First-principles data

Sc3Sn [#221]
functional: SevenNet-0 (machine-learned potential)
volume per atom: 23 A^3/atom

Ga2Al3N3P2 [#160]
functional: SevenNet-0 (machine-learned potential)
volume per atom: 14 A^3/atom

Zr5Se8 [R-3m]
functional: MACE-MPA-0 (machine-learned potential)
volume per atom: 24 A^3/atom

Au4In3Sb [#69]
functional: r2SCAN
volume per atom: 23 A^3/atom

HfZr2Pd4As4 [#6], +2.25% uniaxial deformation along [001]
functional: r2SCAN
volume per atom: 18 A^3/atom

cubic Laves phase NpNi2
functional: SOGGA11
remark: doubtful: the cell isn't fully relaxed
volume per atom: 14 A^3/atom
lab value: volume = 14.90 Å³/atom (diffraction)

ordered BaSe0.8Te0.2 [#87]
functional: PBEsol
volume per atom: 36 A^3/atom

half-Heusler VCoSb, parallel spins
functional: rVV10
volume per atom: 17 A^3/atom

EuAgSF [#129]
functional: SevenNet-0 (machine-learned potential)
volume per atom: 19 A^3/atom

Y3Ru2In [P4/mmm], -1% uniaxial strain along [100]
functional: PBEsol
volume per atom: 21 A^3/atom

Sr2ZrNbO6 [Fm-3m]
functional: r2SCAN
volume per atom: 14 A^3/atom

In2Se [#12], biaxial ε_∥ = -2.4%, (100) plane
functional: PBEsol
volume per atom: 26 A^3/atom

Ga4Al3As7 [#5], ordered, space group C2, 48% unlike pairs
functional: GFN1-xTB (tight binding)
volume per atom: 23 A^3/atom

TiWN [#129]
functional: PBEsol
volume per atom: 12 A^3/atom

MnFe8Ni3 [#47], at p = 2.5 GPa
functional: HSE06
volume per atom: 12 A^3/atom

Sc2FeAl4Ge2 [#139]
functional: PBEsol
volume per atom: 17 A^3/atom